{"formula": "NiCu", "sg": "Pmmn", "xc": "DFT (PBEsol)", "maximum local spin moment [μ_B]": 0.240, "ΔE relative to the P-6m2 configuration [meV atom⁻¹]": 8.064}
{"formula": "AsCoCr", "sg": "P-62m", "xc": "r2SCAN meta-GGA", "remark": "not the ground state", "electronic density of states near the Fermi level (within about 0.2 eV) [states/eV per atom]": 0.519, "spin polarization near the Fermi level [%]": 23.28, "maximum local spin moment [μ_B]": 3.105}
{"formula": "AgCuO8Sr4", "sg": "C2/m", "case": "-3% biaxial strain parallel to (001)", "xc": "MACE-MPA-0 (machine-learned potential)", "strain energy Es [meV atom⁻¹]": 16.86, "average in-plane stress (σxx + σyy)/2 (tensile > 0) [GPa]": -6.649}
{"formula": "fcc nickel", "xc": "DFT-LDA", "electronic density of states near the Fermi level (within about 0.2 eV) [states/eV per atom]": 1.799, "Fermi-surface average of vF [10⁵ m/s]": 2.682, "spin polarization near the Fermi level [%]": -79.24, "maximum local spin moment [μ_B]": 0.617, "expt.": "ordered moment = 0.6 μB (for Ni, reduced to saturation at 0 K)"}
{"formula": "ordered Ca0.5Sr0.5O2", "sg": "I422", "case": "[001] axis strained uniaxially by +1.5%", "xc": "vdW-DF2", "V/N [Å^3/atom]": 13.8}
{"formula": "BaCaMgO8Si2Sr", "sg": "P3m1", "case": "[0001] axis strained uniaxially by -3%", "xc": "PET-OMAD-S (machine-learned potential)", "V/N [Å^3/atom]": 12.5}
{"formula": "SnSiC2", "sg": "P3m1", "case": "+2.4% biaxial strain in the (0001) plane, other dimensions held", "xc": "RPBE", "harmonic average of the effective mass of holes over crystal directions [m₀]": 0.416}
{"formula": "AgAlCuPt", "sg": "Pmmm", "xc": "r2SCAN meta-GGA", "b [angstrom]": 3.899, "cell length c [angstrom]": 4.158, "density [g/cm^3]": 11.34, "average nearest-neighbor distance [angstrom]": 2.638}
{"formula": "ordered Cd0.25Zn0.75O", "sg": "Cm", "xc": "PW91", "enthalpy of formation [eV per atom]": -1.37}
{"formula": "stannic oxide", "sg": "Fd-3m", "xc": "r2SCAN meta-GGA", "remark": "doubtful", "harmonic average of the effective mass of holes over crystal directions [m₀]": 3.175}
{"formula": "Cu6GaGe", "sg": "Pmm2", "xc": "LDA (VWN)", "electronic density of states near the Fermi level (within about 0.2 eV) [states/eV per atom]": 0.279}
{"formula": "GeSeSnTe", "sg": "Cm", "xc": "DFT (PBEsol)", "remark": "doubtful: it includes the strain energy of another functional's geometry", "enthalpy of formation [eV per atom]": -0.23}
{"formula": "Ca3In", "sg": "Fm-3m", "case": "-0.75% biaxial strain parallel to (111)", "xc": "DFT (PBE)", "V/N [Å^3/atom]": 32.4}
{"formula": "β-indium monoselenide", "sg": "P63/mmc", "case": "+1.6% biaxial strain parallel to (0001)", "xc": "MACE-MPA-0+D3(BJ) (machine-learned potential)", "V/N [Å^3/atom]": 31.1}
{"formula": "Al3AsP2", "sg": "Imm2", "xc": "PET-OMAD-S (machine-learned potential)", "lowest zone-centre optic mode frequency (negative when imaginary) [1/cm]": 102.0}
{"formula": "InNi2O6Sb", "sg": "R3", "case": "-1% biaxial strain parallel to (0001)", "xc": "PET-OMat-S+D3(BJ) (machine-learned potential)", "V/N [Å^3/atom]": 11.2}
{"formula": "Hg5Se4Te", "sg": "Imm2", "xc": "PBEsol+D3(BJ)", "remark": "doubtful: it includes the strain energy of another functional's geometry", "enthalpy of formation [eV per atom]": -0.14}
{"formula": "wurtzite SiGe", "sg": "P63mc", "xc": "DFT (PBEsol)", "K0 [GPa]": 81}
{"formula": "lanthanum copper oxyselenide", "sg": "P4/nmm", "case": "-2% biaxial strain parallel to (001)", "xc": "PET-OMAD-S (machine-learned potential)", "V/N [Å^3/atom]": 17.3, "expt.": "unstrained LaCuOSe (P4/nmm): volume = 18.19 Å³/atom (diffraction)"}
{"formula": "BInNP", "sg": "P3m1", "case": "-1.6% biaxial strain parallel to (0001)", "xc": "DFT (PBEsol)", "strain component in the direction normal to (0001) [%]": 0.484}
{"formula": "ceria (CeO2)", "sg": "Fm-3m", "xc": "DFT-LDA", "Hill shear modulus [GPa]": 87.27, "E_Hill [GPa]": 229.4, "elastic constant C11 [GPa]": 374.9, "elastic constant C12 [GPa]": 121.4, "elastic constant C44 [GPa]": 67.71, "expt.": "shear modulus = 82.7 GPa (cubic fluorite, ceramic, ultrasonic shear sound speed and XRD density), Young's modulus = 200 GPa (ceramic, 297 K), C11 = 403 GPa (Brillouin scattering), C12 = 105 GPa (fluorite, single crystal, 298 K), C44 = 60 GPa (Brillouin scattering)"}
{"formula": "GeLiTl", "sg": "P63mc", "xc": "DFT (PBEsol)", "enthalpy of formation [eV per atom]": -0.06}
{"formula": "Bi2FeO6Ru", "sg": "R3", "case": "[0001] axis strained uniaxially by +1.5%", "xc": "DFT (PBE)", "V/N [Å^3/atom]": 12.9}
{"formula": "MoS2Se2W", "sg": "P-3m1", "xc": "PBE+D3(BJ)", "a [angstrom]": 3.214, "cell length c [angstrom]": 24.89, "density [g/cm^3]": 7.484, "average nearest-neighbor distance [angstrom]": 2.448}
{"formula": "B2 RuTi", "sg": "Pm-3m", "xc": "DFT-LDA", "V/N [Å^3/atom]": 13.8, "expt.": "volume = 14.47 Å³/atom (diffraction)"}
{"formula": "Ga2AlSb3", "sg": "P63mc", "xc": "LAK", "calculated minimum direct energy gap [eV]": 0.593}
{"formula": "zirconium orthosilicate", "sg": "P2", "case": "lattice parameters set to TiSiO4 values", "xc": "DFT (PBEsol)", "calculated bandgap energy [eV]": 4.88, "expt.": "unstrained ZrSiO4 (amorphous): band gap = 6.0 eV"}
{"formula": "CsNb2O7Tl", "sg": "P4/mmm", "case": "at 4 gigapascals", "xc": "DFT (PBEsol)", "a [angstrom]": 3.816, "cell length c [angstrom]": 11.10, "density [g/cm^3]": 6.526, "average nearest-neighbor distance [angstrom]": 2.089, "smallest first-neighbour distance of niobium [angstrom]": 1.774, "first-shell Nb bond distance (max.) [angstrom]": 1.956}
{"formula": "Al3NiRu", "sg": "I4mm", "case": "-2% biaxial strain parallel to (110)", "xc": "DFT (PBE)", "strain component in the direction normal to (110) [%]": 1.326}
{"formula": "ordered Si0.5Ge0.25Sn0.25", "sg": "P-4m2", "case": "-2% biaxial strain parallel to (001)", "xc": "GFN1-xTB (tight binding)", "remark": "without LO-TO splitting", "highest-frequency Γ mode without LO–TO splitting [1/cm]": 355}
{"formula": "ordered Cd0.5Zn0.5S", "sg": "P3m1", "case": "[1-100] axis strained uniaxially by +1.5%", "xc": "DFT (PBE)", "average strain perpendicular to the loading direction [%]": -0.462}
{"formula": "T2-B2Mo5Si", "xc": "DFT (PBEsol)", "electronic density of states near the Fermi level (within about 0.4 eV) [states/eV per atom]": 0.625}